At the r2SCAN+D3(BJ)-ATM level, AlZn2MgCa (space group I-4m2) (+1.5% (001) biaxial strain) shows a volume per atom of 21 Å3/atom. At the HSE06 level, Ba2ZnSeO6 (space group Fm-3m) shows a volume per atom of 13 Å3/atom. At the r2SCAN level, Ag2PdF3Br (space group Amm2) shows a volume per atom of 18 Å3/atom. At the MACE-MPA-0 (machine-learned potential) level, MnPtO3 (space group R-3) shows a volume per atom of 12 Å3/atom. According to PBEsol, In2TeSSe (space group Cc) has a volume per atom of 34 Å3/atom. At the WC level, rock-salt SrS (space group Fm-3m) shows a volume per atom of 27 Å3/atom. When it is measured, the volume is 27.14 Å³/atom (diffraction). According to r2SCAN-L, Al7Ru (space group P4/mmm) has a volume per atom of 15 Å3/atom. At the SevenNet-0 (machine-learned potential) level, AlP (space group P42/mnm) shows a volume per atom of 21 Å3/atom. At the PBEsol level, InGa2N3 (space group P3m1) shows a volume per atom of 13 Å3/atom. At the r2SCAN+D3(BJ)-ATM level, Sc2InN (space group R-3m) shows a volume per atom of 17 Å3/atom. At the OFR2 level, CdAgCa2 (space group Fm-3m) shows a volume per atom of 26 Å3/atom. At the r2SCAN level, Al2AgLiTe4 (space group I-4) shows a volume per atom of 30 Å3/atom. According to HSE06, Ag2CuSiTe4 (space group I-42m) has a volume per atom of 29 Å3/atom. At the r2SCAN level, Zn3Pd2Sc (space group P6/mmm) shows a volume per atom of 16 Å3/atom. According to rVV10, CuAlTe2 (space group Pm) (at 1 GPa) has a volume per atom of 26 Å3/atom. At the HSE06 level, BaOs2O6 (space group P-31m) shows a volume per atom of 15 Å3/atom.